Calculated properties

crystal, symmetry, system, lab value, functional, remark, highest-frequency Γ mode without LO–TO splitting [cm⁻¹]
WO3 (tungstic oxide), No. 221, "ε_[110] = -1%, uniaxial", -, PBE, without LO-TO splitting, 585
fluorite-type CoSi2, Fm-3m, -3% biaxial strain in the (001) plane, -, GFN1-xTB (tight binding), without LO-TO splitting, 359
2H-copper(I) aluminate, -, "ε_[0001] = -3%, uniaxial", "unstrained CuAlO2 (rhombohedral delafossite, R-3m): highest zone-centre phonon 767.2 cm⁻¹ (Raman spectroscopy)", PBEsol, without LO-TO splitting, 858
TiTe2 (titanium(IV) telluride), -, ultrathin sheet, -, r²SCAN+SOC, without LO-TO splitting, 268
ordered Na0.5Li0.5TaSe3, No. 155, -, -, SevenNet-l3i5+D3(BJ) (machine-learned potential), without LO-TO splitting, 298
Ni7Au, P4/mmm, -, -, SevenNet-l3i5 (machine-learned potential), without LO-TO splitting, 256
Na2O (disodium oxide), No. 224, -, -, LDA+U, without LO-TO splitting, 460
TiPbO2S, No. 123, under an applied pressure of 5 GPa, -, PET-OMat-S (machine-learned potential), without LO-TO splitting, 398
ordered Sn0.5Ge0.25Si0.25, No. 156, -, -, PET-OMAD-S (machine-learned potential), without LO-TO splitting, 326
ordered NiGe0.25Si0.75, No. 36, -, -, PET-OMat-S (machine-learned potential), doubtful: it relaxed to a cell whose proportions differ from the given one's by over 8%; without LO-TO splitting, 406
rutile GeO2, P42/mnm, +0.8% uniaxial strain along [100], "unstrained GeO2 (rutile, P42/mnm): highest zone-centre phonon 870 cm⁻¹ (single crystal, B2g, Raman)", SevenNet-l3i5 (machine-learned potential), without LO-TO splitting, 789
AlGaF6, R-3, +0.75% biaxial strain in the (0001) plane, -, PBE, without LO-TO splitting, 654
AlB2-type ZrB2, P6/mmm, -1.2% biaxial strain in the (0001) plane, -, PET-MAD-S 1.6 (machine-learned potential), without LO-TO splitting, 711
rutile TiO2, P42/mnm, -, "highest zone-centre phonon 826 cm⁻¹ (rutile, B2g, highest Raman-active mode)", PET-MAD-S 1.6 (machine-learned potential), without LO-TO splitting, 782
rock-salt NaCl, Fm-3m, -, "NaCl (Fm-3m): highest zone-centre phonon 164 cm⁻¹ (film, far-infrared transmission)", PBE, without LO-TO splitting, 152
SrCa, P4/mmm, -, -, PBE, without LO-TO splitting, 138